Simulation summary

| compound | space group | case | theory | remark | result | experiment |
|---|---|---|---|---|---|---|
| LaSi<sub>2</sub>TaO<sub>8</sub> | #119 | - | PW91 | doubtful | harmonic mean of the directional hole effective masses 1.256 m0 | - |
| MgPb2S2Se | P3m1 | - | WC | - | harmonic mean of the directional hole effective masses 0.664 m0 | - |
| SbBN2 | P-3m1 | - | rev-vdW-DF2 | - | harmonic mean of the directional hole effective masses 0.594 m0; G<sub>H</sub> 35.95 GPa; polycrystalline Young's modulus (Hill) 91.91 GPa; elastic stiffness c11 359.6 GPa; elastic stiffness c12 119.7 GPa | - |
| CdZnS2 | Cm | - | LDA | - | harmonic mean of the directional hole effective masses 0.329 m0 | - |
| Sn<sub>2</sub>Sc<sub>2</sub>O<sub>7</sub> | #227 | - | r2SCAN | - | harmonic mean of the directional hole effective masses 1.013 m0 | - |
| Zr<sub>2</sub>SrBaO<sub>6</sub> | #25 | under uniaxial strain of -3% in the [100] direction, other dimensions fixed | PBEsol | doubtful | harmonic mean of the directional hole effective masses 1.592 m0 | - |
| tetragonal tungstic oxide | #130 | biaxial ε<sub>∥</sub> = +2.4%, (001) plane | r2SCAN | doubtful | harmonic mean of the directional hole effective masses 1.599 m0; strain energy E<sub>s</sub> 7.510 meV atom⁻¹ | - |
| AgLaSe<sub>2</sub> | #19 | - | r2SCAN | - | harmonic mean of the directional hole effective masses 0.731 m0 | - |
| Zr<sub>2</sub>CaSrO<sub>6</sub> | #123 | - | mBJ | doubtful | harmonic mean of the directional hole effective masses 1.536 m0 | - |
| WGeSiS<sub>6</sub> | #3 | - | PBE | - | harmonic mean of the directional hole effective masses 0.724 m0 | - |
| quartz-type gallium(III) phosphate | - | biaxial ε<sub>∥</sub> = +1%, (0001) plane | PBE | doubtful | harmonic mean of the directional hole effective masses 5.947 m0 | - |
| zincblende cadmium(II) selenide | - | - | r2SCAN | - | harmonic mean of the directional hole effective masses 0.228 m0; temperature of fusion (T<sub>fus</sub>) 1351 K | CdSe (P63mc): hole mass = 0.6 m_e (density-of-states), melting point = 1531 K (handbook value) |
| SnSi5C6 | Cm | -2.4% biaxial strain in the (001) plane | GFN1-xTB (tight binding) | - | harmonic mean of the directional hole effective masses 1.256 m0; strain energy E<sub>s</sub> 16.70 meV atom⁻¹; direction-averaged in-plane stress σ<sub>ip</sub> (positive for tension) -9.840 GPa | - |
| In3GaO6 | R3 | +0.75% biaxial strain in the (0001) plane | RPBE | doubtful | harmonic mean of the directional hole effective masses 1.792 m0 | - |
| InGa3Se4 | P3m1 | - | LDA | - | harmonic mean of the directional hole effective masses 0.133 m0 | - |
| AsPN<sub>2</sub>Cl<sub>4</sub> | #8 | - | PBE+D3(BJ) | doubtful | harmonic mean of the directional hole effective masses 3.456 m0 | - |